With DFT (PBEsol), we obtain for cubic Nb3In (space group Pm-3n) a volume of 18.2 Å³ per atom. Experimentally, it has a volume of 18.64 Å³/atom (diffraction).